Task: estimate the DFT (r2SCAN) result for BaIn₂ (space group P6₃/mmc).
Answer: E_form -0.6 eV per atom

Task: estimate the r²SCAN with spin-orbit coupling in second variation result for NaRuCl₆ (space group R3̄m).
Answer: orbital contribution μ_L to the moment of the most magnetic atom in r²SCAN 0.011 μ_B

Q: What does DFT (r2SCAN) give for LiSc₂Mg₃Pt₂ (space group P4̄m2)?
A: The density is 6.58 g/cc, the energy relative to the most stable decomposition products is 47 meV atom⁻¹, the atomization energy per atom is 3.94 eV per atom and the DOS at the Fermi level is 0.84 per eV per atom.

Task: estimate the DFT (r2SCAN) result for MgIn (space group P4/mmm).
Answer: density 5.09 g/cc, energy relative to the most stable decomposition products -27 meV atom⁻¹, atomization energy per atom 2.19 eV per atom and DOS at the Fermi level 0.36 per eV per atom

Q: What does DFT (r2SCAN) give for PbHfS₃ (space group Pnma)?
A: The V/N is 23 Å3/atom.
Experimentally, it has a volume of 23.40 Å³/atom (diffraction).

Q: What does DFT (r2SCAN) give for Fr₃AuSn₄ (space group P4̄m2)?
A: The E_form is -0.3 eV per atom.

Task: estimate the r²SCAN+D4 result for yellow mercuric iodide (space group Cmc2₁).
Answer: density 6.14 g/cc and energy relative to the most stable decomposition products -69 meV atom⁻¹
Experiment gives it a density of 6.09 g/cm³ (β, orthorhombic).

Q: What does DFT (r2SCAN) give for NbCoSi (space group Pnma)?
A: The net magnetic moment μ is 0.0 μB per atom.

Q: What does DFT (r2SCAN) give for Cu₂MnO₄ (space group P2₁2₁2)?
A: The theoretical lowest direct bandgap is 0.40 eV.

Task: estimate the DFT (r2SCAN) result for Ru₂CoSn (space group Fm3̄m).
Answer: max. atomic moment 2.42 μ_B, magnetization 0.78 T, magnitude of the spin polarisation of the Fermi-level density of states 59 % and energy change from FM to the most stable non-FM ordering 57 meV per magnetic atom

Task: estimate the DFT (PBE) result for Rb2NiPdF6 (space group Fm-3m).
Answer: net magnetic moment μ 0.0 μB per atom

Q: What does r²SCAN+rVV10 give for Hg₃ZnTe₂Cl₄ (space group P6₃mc)?
A: The net magnetic moment μ is 0.0 μB per atom.

Task: estimate the DFT (r2SCAN) result for WRe₃Co₂B₃ (space group Amm2).
Answer: shear modulus of elasticity 140.4 GPa and E 373 GPa

Q: What does DFT (r2SCAN) give for SrMn₂Sb₂ (space group P3̄m1)?
A: The shear modulus of elasticity is 27 GPa and the E is 67 GPa.

Q: What does hybrid DFT (HSE06) give for KNaCu₂O₄ (space group P2₁/m)?
A: The theoretical E_gap is 2.7 eV.

Q: What does r²SCAN+rVV10 give for Na₂BiSbSe₄ (space group P2/m)?
A: The V/N is 26 Å3/atom.